zinc-blende gallium arsenide, uniaxial [110] strain of -2.4% by r2SCAN => mean atomic volume 22.5 Å³ per atom [experimental value: unstrained GaAs (F-43m): volume = 22.59 Å³/atom (diffraction)]
tetragonal yttrium nickel borocarbide (I4/mmm, tetragonal) by PBEsol => bulk resistivity at room temperature 29.3 micro-ohm cm [experimental value: resistivity = 50 μΩ cm (polycrystal, 300 K, four-probe)]
cubic In$_{4}$Sb$_{3}$As (P$\bar{4}$3m, cubic) by PBE => energy of mixing ΔE$_{mix}$ (reference states: InAs and InSb, both in space group F$\bar{4}$3m) 14.84 meV atom⁻¹
cubic Mo$_{2}$NbTi (Fm$\bar{3}$m, cubic) by PBE => avg. Fermi velocity v$_{F}$ 5.108 10⁵ m/s
InP3 (R-3m) by PET-MAD-S 1.6 (machine-learned potential) => enthalpy of formation -0.13 eV per atom
zinc-blende cadmium sulfide (F$\bar{4}$3m, cubic) by PBE => VRH Poisson's ratio 0.353, speed of sound (longitudinal, polycrystalline) 4.088 km/s, aggregate shear-wave velocity V$_{S}$ 1.948 km/s, Debye temperature (elastic) 219.8 K [experimental value: CdS (P63mc): longitudinal speed of sound = 4.5 km/s (single crystal, 300 K, piezoelectrically active mode); CdS (hexagonal, P63mc): Poisson's ratio = 0.38 (polycrystal, 293 K); CdS (hexagonal, class 6mm, P63mc): transverse speed of sound = 1800 m/s (piezoelectrically stiffened shear mode v4D); CdS (wurtzite, P63mc): Debye temperature = 215 K (calorimetric, low-temperature limit)]
Sr2TeSe (P4/mmm) by PET-OMAD-S (machine-learned potential) => mean atomic volume 33.1 Å³ per atom
NaO3Br (R3m) by SevenNet-0 (machine-learned potential) => lowest Γ-point phonon frequency excluding acoustic modes (imaginary reported as negative) -54.07 1/cm
CaSiF6 (Fm-3m) by PET-MAD-S 1.6 (machine-learned potential) => mean atomic volume 15.3 Å³ per atom
hexagonal SnAgAu$_{2}$ (P$\bar{6}$m2, hexagonal) by r2SCAN => lowest Γ-point phonon frequency excluding acoustic modes (imaginary reported as negative) 71.65 1/cm
wurtzite AgBr (P63mc) by PET-OMAD-S+D3(BJ) (machine-learned potential) => mean atomic volume 27.8 Å³ per atom [experimental value: AgBr (Fm-3m): volume = 24.07 Å³/atom (diffraction)]
trigonal AlGaN$_{2}$ (P3m1, trigonal) by PBE => directionally averaged hole effective mass (harmonic mean) 0.681 m0
monoclinic MoNb (P2$_{1}$/m, monoclinic) by r2SCAN => N(E) within ~0.2 eV of E$_{F}$ 0.614 states/eV per atom, avg. Fermi velocity v$_{F}$ 6.564 10⁵ m/s, Hill shear modulus 72.84 GPa, VRH-averaged elastic modulus E 196.9 GPa, unscreened plasma energy averaged over polarisation directions 7.827 eV, bulk resistivity × MFP, directional mean 6.946 10⁻¹⁶ Ω m²
tetragonal AlHf$_{2}$ (I4/mcm, tetragonal), same cell size and shape as Hf$_{2}$Ni by PBE => N(E) within ~0.2 eV of E$_{F}$ 0.879 states/eV per atom
Mg3Sb2 (P-3m1) by LDA (VWN) (remark: doubtful: the gap is so narrow that the bands may be crossed or inverted) => computed VBM–CBM gap 0.05 eV [experimental value: band gap = 0.82 eV (hexagonal)]
wurtzite CdSe (P63mc) by rSCAN => mean atomic volume 28.8 Å³ per atom [experimental value: volume = 28.05 Å³/atom (diffraction)]